DFT results

compound & symmetry & system & theory & remark & result & experiment \\
\hline
Au2Ag5 & C2/m & - & EAM (force field) & without LO-TO splitting & ω_max(Γ) 162 1/cm & - \\
Na3BrF2 & P-3m1 & - & r²SCAN & - & lowest zone-center optical phonon frequency (negative if imaginary) 88.35 1/cm & - \\
AgCsS & P-6m2 & - & r²SCAN & - & calculated minimum vertical band gap 0.931 eV & - \\
MgCdHg2Te4 & P-42m & - & r²SCAN & - & lattice parameter a 6.553 angstrom; unit-cell edge length c 6.519 angstrom; volumetric mass density 6.219 g/cc; average nearest-neighbor distance 2.817 angstrom & - \\
chalcopyrite silver aluminium selenide & - & - & LDA & - & atomic volume 23.3 A^3/atom & volume = 23.83 Å³/atom (diffraction) \\
In3Pd2Cu & P4/mmm & - & SG4 & - & density of states N(E) averaged over approximately E_F ± 0.2 eV 0.325 states/eV per atom & - \\
B2NAs & Pmn21 & - & GGA-PBEsol & - & density of states N(E) averaged over approximately E_F ± 0.2 eV 0.060 states/eV per atom & - \\
Cu2SiS2Te & Imm2 & pressure: 16 GPa & GGA-PBEsol & doubtful & static ε_r 12.5 & - \\
wurtzite aluminum nitride & P63mc & -1.5% biaxial strain parallel to (11-20) & LDA & - & strain energy per atom 6.334 meV/atom; ⟨σ_∥⟩ (tension positive) -6.093 GPa & - \\
BaZnIn & C2/m & - & GGA-PBEsol & - & atomic volume 27.7 A^3/atom & - \\
Sn7S2Se2Te3 & C2/m & - & r2SCAN+SOC & doubtful: so small a gap may close between the k-points & calculated band gap 0.03 eV & - \\
scandium niobate (ScNbO4) & Cmc21 & - & WC & - & calculated minimum vertical band gap 3.076 eV & ScNbO4 (monoclinic wolframite-type, P2/c): band gap = 4.8 eV (powder, UV-vis diffuse reflectance) \\
SnAgCsCl6 & P312 & applied [11-20]–[1-100] shear of +4.5% & SOGGA11 & - & ⟨ε_∞⟩ 2.552; static refractive index n(0) averaged over directions 1.598 & - \\
Zn2Be2STe3 & P-4m2 & - & MACE-MPA-0 (machine-learned potential) & without LO-TO splitting & ω_max(Γ) 473 1/cm & - \\
platinum diarsenide (PtAs2) & C2/c & - & LAK & - & calculated band gap 1.19 eV & PtAs2 (Pa-3): band gap = 0.8 eV (thermal gap) \\
Al2InNAs2 & P3m1 & -3% biaxial strain parallel to (0001) & GGA-PBEsol & - & atomic volume 19.2 A^3/atom & - \\
AlLiCa & P-62m & - & PET-OMat-S (machine-learned potential) & doubtful: it relaxed to a cell whose proportions differ from the given one's by over 8% & Hill-averaged shear modulus G_H 9.00 GPa; Hill Young's modulus E_H 24.39 GPa; C11 38.36 GPa; C12 29.07 GPa; C13 22.80 GPa; C33 30.42 GPa & - \\
HgNiRhCd & F-43m & - & HISS & without LO-TO splitting & ω_max(Γ) 191 1/cm & - \\
AgNaF6 & R-3 & uniaxially strained by +1% along [1-100] & SevenNet-l3i5 (machine-learned potential) & - & strain energy per atom 0.022 meV/atom; uniaxial stress σ (positive in tension) 0.066 GPa & - \\
CuScO2 & C2/m & - & PET-MAD-S 1.6 (machine-learned potential) & - & atomic volume 12.7 A^3/atom & CuScO2 (P63/mmc): volume = 12.79 Å³/atom (250 K, diffraction) \\
Sn2AgCuN2O2 & Pm & - & r²SCAN & - & calculated band gap 0.21 eV & - \\
paramontroseite VO2 & Pnma & +3.6% shear strain between [001] and [100] & r²SCAN & - & magnetic moment 0.33 Bohr magnetons per atom & - \\
15R-zinc sulphide & R3m & +1.5% biaxial strain parallel to (0001) & LDA & - & strain energy per atom 4.401 meV/atom; ⟨σ_∥⟩ (tension positive) 2.453 GPa & - \\
Pb2GeO4 & P1 & - & r²SCAN & - & ⟨ε_∞⟩ 5.604; static refractive index n(0) averaged over directions 2.367 & - \\